formula; symmetry; system; experiment; theory; remark; average volume per atom [Å³/atom]
CsCl-type VRu; -; (110) in-plane biaxial strain of +3%; unstrained VRu (Pm-3m): volume = 13.50 Å³/atom (diffraction); SevenNet-l3i5 (machine-learned potential); -; 14.0
Ba₂NbS₂Se₂; I4/mmm; -; -; rMS-RPBEl; -; 28.0
Ir₂ZnAl; P4/mmm; -; -; r²SCAN+SOC; -; 13.4
MgScAg₂; Fm-3m; -; -; r²SCAN-L; -; 19.0
Nb3Zn; Pm-3n; -; -; PET-OMat-S (machine-learned potential); -; 17.4
La₂Ir₃Ga; R-3m; -; -; PET-OMat-S (machine-learned potential); -; 19.4
Cu₂CrScO₄; C2/m; -; -; PBEsol; -; 11.6
ZnCd₃SSe₂Te; Cm; -; -; PBEsol; -; 27.0
CZTS; I-4; -; volume = 20.02 Å³/atom (293 K, diffraction); PET-OMat-S (machine-learned potential); -; 20.3
Hf6Sc2In; Immm; -; -; PBEsol; -; 21.6
iron disilicide; P4/mmm; under uniaxial strain of -2% in the [001] direction; unstrained FeSi2 (P4/mmm): volume = 12.47 Å³/atom (diffraction); r²SCAN; -; 12.1
Mg2Hg2ZnS5; R3m; -1.5% biaxial strain in the (11-20) plane; -; MACE-MPA-0 (machine-learned potential); -; 23.8
Rb4MgP2; R-3m; -; -; PBEsol; -; 39.7
MgCdZn₂S₄; Cm; -; -; r²SCAN+SOC; -; 21.7
TiSnPtSe₆; P3m1; (0001) in-plane biaxial strain of +3.6%; -; optB88-vdW; -; 24.3
Be₃SO₂; Cmc2₁; -; -; rVV10; -; 9.2
InB₃As₂SbP; Pm; -; -; PBEsol; -; 18.6
SrPd2P4; I4/mmm; -; -; r²SCAN; -; 19.4
MgAgAs-type TiPtGe; -; -; -; mBEEF; -; 17.2
Sc2Ga; I4/mmm; -; -; optPBE-vdW; -; 21.0
Hf₃TiIn; Imm2; under uniaxial strain of +3% in the [100] direction; -; HSE06; -; 21.5
ZrTaAl; Imma; -; -; rMS-RPBEl; -; 19.2
CdZn3S2Se2; R3m; -; -; MS0; -; 22.6
GdFe2; Fd-3m; -; -; MACE-MPA-0 (machine-learned potential); not the ground state; 16.3